DFT results

Crystal & Symmetry & Case & measured & Theory & Remark & Computed E$_{g}$^dir [eV] \\
\hline
SnO$_{2}$ & #137 & - & SnO2 (P42/mnm): band gap 3.5 eV (n-type electrode) & revPBE & - & 1.124 \\
ordered In$_{0.4}$Ga$_{0.2}$Al$_{0.4}$As & #44 & - & - & DFT-PBEsol & - & 0.513 \\
Ca$_{2}$Mg$_{4}$AsBi$_{3}$ & #156 & - & - & hybrid DFT (HSE06) & - & 1.040 \\
Li$_{4}$PCl & #166 & (0001) biaxial strain, ε = -1.5% & - & GW (G₀W₀@PBE) & - & 1.892 \\
CuC$_{5}$N$_{3}$H$_{4}$S & #4 & P = 2 GPa & - & hybrid DFT (HSE06) & - & 2.444 \\
TiO$_{2}$ & #154 & +1.6% [1$\bar{1}$00] uniaxial strain, lateral dimensions fixed & unstrained TiO2 (anatase, I41/amd): smallest direct gap 3.5 eV & GLLB-SC & - & 5.819 \\
NaCuH$_{2}$O$_{2}$ & #5 & - & - & PBEsol+D3 & - & 2.291 \\
Ruddlesden-Popper Sr$_{2}$HfO$_{4}$ & #139 & - & - & DFT-PBEsol & - & 3.726 \\
BiScAl2O6 & I-42m & at 8 GPa & - & hybrid DFT (HSE06) & - & 3.834 \\
In$_{3}$SbS$_{3}$ & #161 & in the Ag$_{3}$SbS$_{3}$ lattice & - & r2SCAN+D4 & - & 1.407 \\
ordered Mg$_{0.5}$Zn$_{0.5}$O & #166 & uniaxial strain ε = -3% along [0001] & Mg0.5Zn0.5O (alloy, P63mc): band gap 4.5 eV (film) & DFT (LDA) & - & 3.428 \\
WSeTe & - & 2D sheet & - & HSE06@PBE & - & 1.812 \\
HfSi$_{2}$N$_{4}$ & #122 & in the GeSi$_{2}$N$_{4}$ lattice & - & GFN1-xTB (tight binding) & - & 1.684 \\
GaAlAs2 & P3m1 & - & - & HSE06@PBE & - & 1.255 \\
Sn$_{2}$CSiO$_{8}$ & #5 & (100) biaxial strain, ε = +3% & - & PBEsol+D3(BJ) & - & 2.412 \\
SiGe & Ama2 & +0.8% uniaxial strain along [100] & - & DFT (LDA) & - & 0.455 \\
La$_{3}$LuO$_{6}$ & #8 & - & - & r2SCAN+rVV10 & - & 4.302 \\
cubic GeTe & - & - & - & B3LYP & - & 0.865 \\
KSb$_{2}$NbO$_{6}$ & #99 & - & - & hybrid DFT (HSE06) & - & 2.142 \\
GaInO$_{3}$ & #155 & uniaxial strain ε = +1.5% along [0001] & unstrained GaInO3 (β-Ga2O3 type, C2/m): band gap 3.3 eV (approximate) & HSE06@PBE & - & 3.286 \\
ScAlN2 & P3m1 & +3.6% uniaxial strain along [11-20], other dimensions held & - & vdW-DF2 & - & 3.124 \\
InSbSe$_{2}$Te & #160 & (0001) biaxial strain, ε = +2% & - & GW (G₀W₀@PBE) & doubtful: the step to a band edge, which was taken from another method's bands, may not hold here & 0.532 \\
BiSb$_{3}$SeTe$_{5}$ & #8 & - & - & PBEsol+D3(BJ) & doubtful: the gap is so narrow that the bands may be crossed or inverted & 0.107 \\
O3-type NaCoO$_{2}$ & - & - & - & GW (G₀W₀@PBE) & - & 2.000 \\
LaLi$_{2}$GaO$_{4}$ & #12 & P = 10 GPa & - & PBE0@PBE & - & 5.090 \\
α-cristobalite SiO$_{2}$ & - & - & SiO2 (P42/mnm): optical gap 8.75 eV (single crystal, 290 K, optical absorption threshold) & PBE0@PBE & - & 8.173 \\
ordered Sn$_{0.5}$Ge$_{0.5}$O$_{2}$ & #13 & (001) biaxial strain, ε = +2% & - & HSE06@PBE & - & 2.598 \\
ZnSiO3 & Ibam & - & - & PBE0@PBE & - & 6.388 \\
BaCd$_{2}$P$_{2}$ & #164 & - & band gap 1.46 eV (powder, photoluminescence) & RPBE & - & 0.862 \\
Ga4AlAs5 & Imm2 & -2.25% uniaxial strain along [100], other dimensions held & Al0.2Ga0.8As (alloy, F-43m): band gap 1.7 eV (film, host layers of quantum well solar cell) & HSE06@PBE & - & 1.530 \\
cubic perovskite AgTaO$_{3}$ & - & (001) biaxial strain, ε = -2% & - & GW (G₀W₀@PBE) & - & 3.616 \\
berthierite (FeSb$_{2}$S$_{4}$) & - & (001) biaxial strain, ε = -2.4% & - & PBE0 & - & 2.890 \\